hR24-tungsten triboride in R-3m | r2SCAN+rVV10 | compression modulus 304 GPa
Hg7Cd24PtTe32 (mercury cadmium platinum telluride) in Cmm2 | r2SCAN+rVV10 | compression modulus 43 GPa
rubidium triborate in P2_12_12_1 | DFT-r2SCAN | compression modulus 28 GPa
antifluorite dicalcium germanide | DFT-r2SCAN | compression modulus 38 GPa
Sc-Pd-Cd compound ScPd4Cd3 in I4/mmm | DFT-r2SCAN | compression modulus 127 GPa
Sr-Y-Pd compound SrYPd2 in P2_1/m | r2SCAN+rVV10 | compression modulus 63 GPa
Ti-Cu-Ga compound Ti2CuGa in P4/mmm | DFT-r2SCAN | compression modulus 130 GPa
thiospinel magnesium thiochromite | r2SCAN+rVV10 | compression modulus 91 GPa
CeCoAl in C2/m | DFT-r2SCAN | compression modulus 87 GPa
Ta3Cr3N (tantalum chromium nitride) in Fd-3m | r2SCAN+rVV10 | compression modulus 266 GPa
ErVO4 in I41/amd | DFT-r2SCAN | compression modulus 149 GPa; vs observed: bulk modulus = 134 GPa (single crystal, single-crystal XRD in helium)
β-calcium pentafluoroaluminate | DFT-r2SCAN | compression modulus 69 GPa
garnet-type La3Lu2Ga3O12 | DFT-r2SCAN | compression modulus 145 GPa
TlY4N3 (thallium yttrium nitride) in P6_3/mmc | DFT-r2SCAN | compression modulus 118 GPa
Zr-Pd-Bi compound ZrPd6Bi in Fm-3m | DFT-r2SCAN | compression modulus 163 GPa
MnP-type zirconium monotelluride | r2SCAN+rVV10 | compression modulus 95 GPa